First-principles data

At the DFT (PBE) level, AsB3Ga3N5 [Cm] (under uniaxial strain of +2.4% in the [100] direction, other dimensions fixed) shows an E(ε) − E(0) of 3.496 meV per atom and a stress along the uniaxial loading direction (positive for tension) of 3.893 GPa.
At the EAM (force field) level, AgAlCuPt [Pmmm] (-1% equibiaxial strain in (001)) (remark: doubtful: it relaxed to a cell whose proportions differ from the given one's by over 8%) shows an average volume per atom of 14.5 Å3/atom.
According to DFT (PBEsol), GeO8Si3 [Cmmm] has an average volume per atom of 8.2 Å3/atom.
According to HSE06 hybrid DFT, AlCInO [P63mc] has a theoretical direct band gap of 1.322 eV.
At the WC level, HfZnO3 [R32] (+2.25% uniaxial strain along [0001]) shows a conduction-band effective mass of 0.36 m₀.
According to DFT (PBEsol), L12 Pd3Sn [Pm-3m] (remark: doubtful: differences from other cells or methods may come from unequal k-meshes, smearings or other settings) has a K0 of 174 GPa.
At the HSE06 hybrid DFT level, KLaO6Zr2 [P4/mmm] shows a theoretical VBM–CBM gap of 4.55 eV.
At the rev-vdW-DF2 level, NbSTe3W [P3m1] shows an average volume per atom of 23.9 Å3/atom.
According to DFT (PBE), MnO4V [P21/c] (+0.8% equibiaxial strain in (010)) has a longest O bond length in the first coordination shell of 1.984 Å and an out-of-plane strain ε⊥ for the (010) orientation of -1.099 %.
According to MACE-MPA-0+D3(BJ) (machine-learned potential), Mg3Pb3S8Zn2 [C2/m] (remark: without LO-TO splitting) has a highest optical phonon frequency at Γ of 330 cm-1.
According to r2SCAN+SOC, InPGe [P63/mmc] (remark: doubtful: it relaxed to a cell whose proportions differ from the given one's by over 8%) has an average volume per atom of 22.5 Å3/atom.
According to DFT (PBE), Sc2Al3BN6 [P3m1] has a lattice parameter along the a axis of 3.178 Å, a lattice constant c of 15.36 Å, a mass per unit volume of 3.284 g/cc and a mean NN distance of 1.860 Å.
At the DFT (PBE) level, Li3Ni2O6Sb [C2/m] (56% unlike-species pairs, C2/m ordering) shows an average volume per atom of 9.7 Å3/atom.
At the PET-MAD-S 1.6 (machine-learned potential) level, Ni2SSe [P-6m2] (under 4.5 GPa pressure) shows an average volume per atom of 13.7 Å3/atom.
At the rev-vdW-DF2 level, ISbW [P-6m2] shows an average volume per atom of 24.1 Å3/atom.
At the PET-OMat-S (machine-learned potential) level, GaInN2 [R3m] (+1.5% equibiaxial strain in (0001)) shows an E(ε) − E(0) of 5.466 meV per atom and an average of the two in-plane principal stresses (tension taken as positive) of 4.131 GPa.
At the PET-OMat-S (machine-learned potential) level, MoN2Zr [P4/mmm] shows a formation energy of -0.96 eV per atom.
At the DFT (PBEsol) level, Cu2O [R-3m] shows an average volume per atom of 20.2 Å3/atom. Experimentally, Cu2O (Pn-3m) has a volume of 12.96 Å³/atom (diffraction).
At the PET-OMAD-S (machine-learned potential) level, Nb3AsP2 [Cm] (Cm order with 50% unlike pairs) shows a K0 of 170 GPa.
According to DFT-LDA, MgO2Zn [Cm] (Cm-type ordering) has an average volume per atom of 11.6 Å3/atom.
According to HSE06@PBE, Mg2SSe [R-3m] (+1.2% biaxial strain in the (11-20) plane) has a theoretical direct band gap of 3.596 eV.
According to DFT (PBE), LiMg2 [P63/mmc] (+2% [0001] uniaxial strain) has an E(ε) − E(0) of 1.453 meV per atom and a stress along the uniaxial loading direction (positive for tension) of 1.280 GPa.
At the optB86b-vdW level, Fe3Si [P63/mmc] shows a theoretical VBM–CBM gap of 0.00 eV. Experimentally, Fe3Si (Fm-3m) has a band gap of 0 eV (metallic, no gap).
According to DFT (PBEsol), a nanosheet of NbS2Se2W (-1.5% in-plane biaxial strain) (remark: doubtful) has an electron work function of 5.79 eV.